[LDA] PdNiZnIn (F-43m, cubic), (110) surface, 8.7-Å-thick slab (remark: doubtful: it includes the strain energy of another functional's geometry): surface energy γ = 1.60 J/m²
[r²SCAN] Ir2ZnAl (P4/mmm, tetragonal): DOS within ~0.4 eV of EF = 0.256 states/eV per atom, Voigt–Reuss–Hill shear modulus = 123.4 GPa, VRH Young's modulus = 316.4 GPa, stiffness matrix element C11 = 389.0 GPa, stiffness matrix element C12 = 168.8 GPa, stiffness matrix element C13 = 172.2 GPa
[PBEsol] MgPdAuZn (F-43m, cubic), (110) surface, 6.6-Å-thick slab: DOS within ~0.2 eV of EF = 0.389 states/eV per atom
[LDA] LaYAl2 (P4/mmm, tetragonal), Cd_Al, substitution level 1/16 (remark: doubtful: it includes the strain energy of another functional's geometry): substitution energy E_sub = 0.07 eV
[PBEsol] SnN2 (Pa-3, cubic), (001) surface, 7.6-Å-thick slab: conduction band minimum below the vacuum level = 3.92 eV
[rev-vdW-DF2] Cs2Lu2Bi2S (I4/mmm), neutral Cs vacancy, 35-atom cell, from the pure elements (remark: doubtful: it includes the strain energy of another functional's geometry): E_f = 1.79 eV
[r²SCAN] titanium monosulfide (TiS) (P-6m2, hexagonal): lattice parameter a = 3.267 angstrom, lattice parameter c = 3.216 angstrom, density = 4.465 g/cm3, average nearest-neighbour interatomic distance = 2.478 angstrom, mean interatomic distance between titanium and its 6 nearest neighbouring atoms = 2.478 angstrom [experiment: a = 3.287, c = 3.21 Å (powder); TiS (hexagonal, P63/mmc): density 4.46 g/cm³ (theoretical density)]
[HSE06] ScPdAg (Cmcm, orthorhombic): DOS within ~0.2 eV of EF = 0.375 states/eV per atom